Calculated properties

Task: estimate the DFT-PBEsol result for Sc5InN6 [P-3m1].
Answer: C13 101.1 GPa, C33 411.9 GPa, C44 126.7 GPa and Voigt-Reuss-Hill Poisson ratio ν_VRH 0.220

Q: What does rigid-ion Morse (force field) give for the (001) surface of rock-salt CaO [Fm-3m] (9.7 Å film)?
A: The surface energy is 0.8 J m⁻².
Measurements on CaO (Fm-3m) find a mean surface energy of 1.31 J/m² (heat of solution).

Task: estimate the PBE+D3(BJ) result for In2AlGaTe4 [P3m1].
Answer: directional harmonic mean hole mass ⟨1/mh*⟩⁻¹ 0.175 m_0, arithmetic mean of the Voigt and Reuss shear moduli 15.67 GPa, isotropic Young's modulus in the Voigt–Reuss–Hill (VRH) scheme 38.94 GPa, highest Gamma-point phonon wavenumber of the calculated cell 373.9 1/cm, ΔH_mix relative to InGaTe2 (P-6m2) and InAlTe2 (P-6m2) -3.661 meV atom⁻¹ and Voigt-Reuss-Hill Poisson ratio ν_VRH 0.243

Q: What does BLYP give for the (010) surface of GeSiP2 [Cm] (3.5 Å film)?
A: The VBM depth below vacuum is 4.8 eV.

Task: estimate the revPBE result for Zr_Ba^{0} in Ba2HfO6Zr [P4/mmm, No. 123] (30-atom simulation cell, with respect to the elemental phases) (remark: doubtful: it includes the strain energy of another functional's geometry).
Answer: E_form 4.1 eV

Q: What does DFT-PBE give for Ta_Nb^{0} in CNNbTa [R3m, No. 160] (supercell size: 28 atoms)?
A: The mean outward NN displacement Δr around the defect is -0.021 angstrom and the largest displacement magnitude among host-lattice atoms is 0.025 angstrom.

Task: estimate the r2SCAN+rVV10 result for a neutral As vacancy (4-fold site) in RbZn4As3 [P4/mmm] (32-atom cell, from the pure elements) (remark: doubtful: it includes the strain energy of another functional's geometry).
Answer: E_form 2.4 eV

Task: estimate the PET-OMat-S (machine-learned potential) result for the (001) MnP2Ru surface [P21/m, No. 11] (18.0 Å thick).
Answer: surface energy 1.9 J m⁻²

Task: estimate the optB88-vdW result for Hf2SnTe6 [P-3m1].
Answer: DOS within ~0.4 eV of EF 0.323 states/eV per atom

Task: estimate the DFT-PBE result for the (100) surface of Ni3Cu [I4/mmm] (5.3 Å film).
Answer: magnetic moment per atom 0.5 μB per atom

Q: What does DFT-PBEsol give for the (001) Al4MoTi surface [C2/m, No. 12] (12.1 Å thick)?
A: The DOS within ~0.2 eV of EF is 0.466 states/eV per atom.

Task: estimate the SevenNet-0 (machine-learned potential) result for the (11-20) surface of hexagonal La2O2S [P-3m1] (8.1 Å film).
Answer: surface energy 0.8 J m⁻²

Q: What does PBE+rVV10L give for the (0001) surface of Hf3Sb [P63/mmc] (7.7 Å film)?
A: The WF is 4.1 eV.

Q: What does SevenNet-0 (machine-learned potential) give for Cu substituting for Pt in PtPdSi2 [Pmc21] (1 in 8)?
A: The substitutional energy is 1.2 eV.

Q: What does MACE-MPA-0+D3(BJ) (machine-learned potential) give for Va_P^{0} (next to 3 Al and 1 Ga) in AlGaP2 [R3m, No. 160] (28-atom simulation cell, with respect to the elemental phases)?
A: The E_form is 3.1 eV.

Task: estimate the rVV10 result for a nanosheet of 2H-Te2W [P63/mmc, No. 194] (thickness of 2 layers).
Answer: EA 3.8 eV

Q: What does DFT (LDA) give for Zn at the B position in BSb [F-43m, no. 216] (on 1 of 27 sublattice sites)?
A: The substitutional energy is 0.8 eV.

Task: estimate the MACE-MPA-0 (machine-learned potential) result for MgO3Si [C2/m, No. 12].
Answer: arithmetic mean of the Voigt and Reuss shear moduli 57.36 GPa and isotropic Young's modulus in the Voigt–Reuss–Hill (VRH) scheme 154.7 GPa
In the lab, MgO3Si (perovskite, Pnma) shows a shear modulus of 184 GPa (isotropic aggregate value). In the lab, MgO3Si (phase not stated) shows a Young's modulus of 90 GPa (ceramic).

Q: What does DFT-PBE give for a sheet of PtS2 [P-3m1] (3 layers)?
A: The VBM depth below vacuum is 5.2 eV.

Task: estimate the Stillinger-Weber (force field) result for SeTeZn2 [P3m1, No. 156] (remark: without LO-TO splitting).
Answer: highest phonon wavenumber at q = 0 (without LO–TO splitting) 314 1/cm

Task: estimate the DFT-PBE result for a neutral Au vacancy in Au [Fm-3m] (27-atom cell, from the pure elements) (remark: doubtful).
Answer: E_form 0.4 eV
In the lab, Au (Fm-3m) shows a vacancy formation energy of 0.97 eV.

Task: estimate the r2SCAN+D3(BJ) result for N_S (next to 1 Mo and 2 Ta) in Mo2ReS8Ta [Pmm2, No. 25] (1 in every 16 substituted).
Answer: lattice parameter along the a axis 3.219 angstrom, unit-cell parameter b 11.99 angstrom, length of lattice vector c 5.532 angstrom, mean dopant–neighbour distance over the 3 closest atoms 2.000 angstrom and relative change in mean atomic volume -0.846 %

Q: What does DFT-PBEsol give for the (110) MoSi4Ti surface [F222, No. 22] (6.1 Å thick)?
A: The DOS within ~0.2 eV of EF is 0.617 states/eV per atom.

Q: What does PBE+D3(BJ) give for Cl2NbS2 [C2/m, No. 12]?
A: The cell volume per atom is 21 Å3/atom.
Experimentally, it has a volume of 21.90 Å³/atom (diffraction).